We ran SevenNet-l3i5 (machine-learned potential) on rhombohedral MgZn2Al2O6 (R3m) and found that its V/N is 10.9 Å³/atom. We ran HSE06 on rhombohedral GaAl2B2Sb5 (R3m) and found that its V/N is 24.5 Å³/atom. When hexagonal Mg4IrPdIn2 (P-6m2) is calculated with SG4, the V/N is 19.3 Å³/atom. We ran rev-vdW-DF2 on PMCA copper zinc tin selenide and found that its V/N is 23.5 Å³/atom. Experiment gives Cu2ZnSnSe4 (I-42m) a volume of 22.93 Å³/atom (diffraction). We ran HSE06 on monoclinic Al2B2AsP3 (Pm) and found that its V/N is 16.2 Å³/atom. We ran rVV10 on ZrTi3S8 (R-3m) and found that its V/N is 21.1 Å³/atom. When cubic barium plumbate is calculated with rev-vdW-DF2, the V/N is 16.3 Å³/atom. When BaPbO3 (C2/m) is measured, the volume is 15.47 Å³/atom (diffraction). We ran r²SCAN+D3(BJ) on B2Cl3I3 (P-6) (at 1.5 GPa) and found that its V/N is 30.1 Å³/atom. We ran PBEsol on rhombohedral Sc5In3N8 (R-3m) and found that its V/N is 11.7 Å³/atom. We ran r²SCAN on rhombohedral CdSiF6 (R-3) and found that its V/N is 12.3 Å³/atom. We ran PBEsol on thortveitite-type scandium pyrosilicate and found that its V/N is 11.5 Å³/atom. In experiments on it, the volume is 11.47 Å³/atom (diffraction). When orthorhombic Cr4N (Cmmm) (at 2.5 GPa) is calculated with r²SCAN, the V/N is 10.2 Å³/atom. We ran PBEsol on triclinic K4H4Te3S (P1) and found that its V/N is 26.2 Å³/atom. We ran LDA+U on tetragonal chromium monoxide (P4_2/mmc) (remark: not the ground state; doubtful) and found that its V/N is 11.8 Å³/atom. We ran PET-OMat-S (machine-learned potential) on orthorhombic GaIn4N5 (Imm2) and found that its V/N is 15.2 Å³/atom. When rhombohedral GaAlNAs (R3m) is calculated with MS-B86bl, the V/N is 16.3 Å³/atom.